Computed values

HfO2 in P42/nmc by BLYP (remark: doubtful: it includes the strain energy of another functional's geometry) => E_form -3.71 eV atom⁻¹; vs experiment: HfO2 (P21/c): formation enthalpy -1145 kJ/mol (298 K, Barin thermochemical tables)
rhombohedral HfTa₂NbC₄ in R3m, #160 by r²SCAN+rVV10 (remark: doubtful: it includes the strain energy of another functional's geometry) => E_form -0.84 eV atom⁻¹
hexagonal Hf₄CdAlC₂ in P6̄m2, #187 by MACE-MPA-0 (machine-learned potential) => E_form -0.68 eV atom⁻¹
orthorhombic Gd₂ScNbO₇ in Imma, #74 by PBE+U => E_form -3.67 eV atom⁻¹
HfNb3Se5O3 in Pmm2 by SevenNet-l3i5 (machine-learned potential) => E_form -1.39 eV atom⁻¹
rhombohedral Fe₂CoPd in R3m, #160 by DFT-PBE => E_form 0.08 eV atom⁻¹
TaSiC2 in P3m1 by SevenNet-0 (machine-learned potential) => E_form -0.13 eV atom⁻¹
monoclinic In₆TeSSe₄ in Cm, #8 by PBE+D3(BJ) => E_form -0.46 eV atom⁻¹
γ-silicon nitride in Fd3̄m, #227 by r²SCAN+D4 => E_form -1.25 eV atom⁻¹; vs experiment: formation enthalpy -776 kJ/mol (powder, oxide melt drop solution calorimetry)
orthorhombic zinc germanium nitride by PET-OMat-S+D3(BJ) (machine-learned potential) => E_form -0.34 eV atom⁻¹
NaZnSb in P4/nmm by DFT-PBE (remark: doubtful: it includes the strain energy of another functional's geometry) => E_form -0.30 eV atom⁻¹
SnSc₂Se₄, freestanding sheet by DFT-PBEsol (remark: doubtful: it includes the strain energy of another functional's geometry) => E_form -1.27 eV atom⁻¹
hexagonal Y₄P₂Te₃ in P6̄m2, #187 by DFT (LDA) => E_form -0.92 eV atom⁻¹
tetragonal LaScAl₂O₆ in P4/mmm, #123 by MACE-MPA-0+D3(BJ) (machine-learned potential) => E_form -3.34 eV atom⁻¹
tetragonal CuNi₃Al₄ in P4/mmm, #123 by optB88-vdW => E_form -0.55 eV atom⁻¹
trigonal Sb₂AlP₃ in P3m1, #156 by PET-OMat-S (machine-learned potential) => E_form 0.00 eV atom⁻¹
cubic NiCdCuAl in F4̄3m, #216 by DFT-PBE => E_form 0.03 eV atom⁻¹
trigonal CdGeNBi in P3m1, #156 by DFT-PBE => E_form 0.37 eV atom⁻¹
hexagonal CuMg₄As₃ in P6̄m2, #187 by MACE-MPA-0 (machine-learned potential) => E_form -0.25 eV atom⁻¹
CrNi4 in I4/m by DFT-r2SCAN (remark: doubtful: it includes the strain energy of another functional's geometry) => E_form 0.10 eV atom⁻¹
monoclinic TiPtPd₂Si₄ in Pm, #6 by DFT-r2SCAN (remark: doubtful: it relaxed to a cell whose proportions differ from the given one's by over 8%) => E_form -0.50 eV atom⁻¹
Ag3Cu3Sn2 in R3m by SevenNet-l3i5 (machine-learned potential) => E_form 0.05 eV atom⁻¹
Pb4Sn3Se7 in R-3m, R-3m order with 43% unlike pairs by DFT-PBEsol (remark: doubtful: it includes the strain energy of another functional's geometry) => E_form -0.50 eV atom⁻¹
Sn2ZrTiO6 in P4mm by WC (remark: doubtful: it includes the strain energy of another functional's geometry) => E_form -2.41 eV atom⁻¹